{"compound": "SnGe", "space_group": "F-43m", "method": "GFN1-xTB (tight binding)", "cell volume per atom [Å^3/atom]": 28.3}
{"compound": "yttrium hypocarbide (Y₂C)", "space_group": "R3̄m", "system": "uniaxially strained by +1.5% along [0001]", "method": "DFT-PBEsol", "out-of-plane (c-axis) ρλ product [10⁻¹⁶ Ω m²]": 36.88, "E(ε) − E(0) [meV/atom]": 1.447, "uniaxial normal stress (compression negative) [GPa]": 1.383}
{"compound": "Pb₂CdSTe₂", "space_group": "P3̄m1", "method": "DFT (LDA)", "arithmetic mean of the Voigt and Reuss shear moduli [GPa]": 24.47, "VRH Young's modulus [GPa]": 64.31, "elastic tensor component C11 [GPa]": 92.60, "elastic tensor component C12 [GPa]": 40.45, "elastic tensor component C13 [GPa]": 44.48, "elastic tensor component C33 [GPa]": 76.54}
{"compound": "cadmium(II) telluride (CdTe)", "system": "(001) biaxial strain, ε = +2.4%", "method": "WC", "calculated lowest direct bandgap [eV]": 0.456, "experimental value": "unstrained CdTe (F-43m): band gap 1.49 eV (300 K)"}
{"compound": "famatinite-type InGa₃P₄", "space_group": "I4̄2m", "method": "PET-OMAD-S (machine-learned potential)", "arithmetic mean of the Voigt and Reuss shear moduli [GPa]": 38.73, "VRH Young's modulus [GPa]": 99.09, "elastic tensor component C11 [GPa]": 108.6, "elastic tensor component C12 [GPa]": 58.16, "elastic tensor component C13 [GPa]": 57.51, "elastic tensor component C33 [GPa]": 109.8}
{"compound": "GaAlN₂", "space_group": "P3m1", "method": "HSEsol", "calculated band gap Eg [eV]": 4.07}
{"compound": "AuIn₂", "space_group": "Fm3̄m", "system": "external pressure of 2 GPa", "method": "DFT-PBE", "mean density of states in a window of roughly ±0.2 eV centred on EF [states/eV per atom]": 0.336, "average electron speed at the Fermi level [10⁵ m/s]": 11.54}
{"compound": "NbTa₂", "space_group": "P3̄m1", "system": "with the lattice vectors of NbMo₂", "method": "PET-OMAD-S (machine-learned potential)", "min. optical phonon freq. at Γ (imag. as negative) [cm^-1]": 91.21}
{"compound": "B2 ruthenium monosilicide", "method": "PET-OMAD-S (machine-learned potential)", "ΔEf [eV per atom]": -0.72, "experimental value": "RuSi (phase not stated): formation enthalpy -84.098 kJ/mol, or -0.43581 eV/atom"}
{"compound": "hexagonal magnesium diboride", "system": "uniaxially strained by -0.5% along [112̄0]", "method": "DFT-PBEsol", "mean density of states in a window of roughly ±0.2 eV centred on EF [states/eV per atom]": 0.231, "average electron speed at the Fermi level [10⁵ m/s]": 8.495, "polarization-averaged intraband plasma energy [eV]": 7.137, "orientation-averaged ρλ product [10⁻¹⁶ Ω m²]": 8.909, "E(ε) − E(0) [meV/atom]": 0.258, "uniaxial normal stress (compression negative) [GPa]": -2.065, "experimental value": "unstrained MgB2 (P6/mmm): plasma energy 6.3 eV (in the basal plane, 295 K, ellipsometry and reflectivity)"}
{"compound": "L12 TaCo₃", "space_group": "Pm3̄m", "system": "uniaxially strained by +1% along [001]", "method": "EAM (force field)", "E(ε) − E(0) [meV/atom]": 0.530, "uniaxial normal stress (compression negative) [GPa]": 1.381}
{"compound": "GeSiC₂", "space_group": "R3m", "method": "LDA (VWN)", "calculated band gap Eg [eV]": 0.31}